Computed values

Within DD-RSH-CAM, Ba2MnB2O6 (C2/m) (spins alternating (110) planes) is found to have a theoretical band gap of 7.34 eV. MgPd5Ag2 (I4/mmm) was studied in PBEsol+DMFT, where its theoretical band gap equals 0.00 eV. Within PBE0, CdZn3O4 (P-4m2) (-1.5% biaxial strain in the (001) plane) is found to have a theoretical band gap of 2.47 eV. In the lab, CdZn3O4 (alloy, P63mc) shows a band gap of 2.46 eV (film, near-band-edge luminescence). Within LDA, Li6AsBi (P-6m2) is found to have a theoretical band gap of 0.15 eV. Within PBEsol+D3(BJ), BaMgAsF (P4/nmm) is found to have a theoretical band gap of 1.49 eV. Pt4Cu5Al3 (P3m1) was studied in HSE06, where its theoretical band gap equals 0.00 eV. PdS2I6 (P-1) was studied in HSE06, where its theoretical band gap equals 1.47 eV. Within PBEsol, Na2TlScCl6 (P4/mmm) is found to have a theoretical band gap of 0.00 eV. Within optPBE-vdW, Ta3VCo2 (Fmm2) (+1% strain applied along the [001] axis) is found to have a theoretical band gap of 0.00 eV. Within rev-vdW-DF2, PbS3 (P21/m) (under 1.5 GPa) is found to have a theoretical band gap of 0.00 eV. Within HSE06, In7NP6 (I-4m2) is found to have a theoretical band gap of 0.95 eV. Within HSE06, fcc silver (+1.5% biaxial (110) strain at constant perpendicular cell length) is found to have a theoretical band gap of 0.00 eV. When unstrained Ag (Fm-3m) is measured, the band gap is 0 eV (a metal, no gap).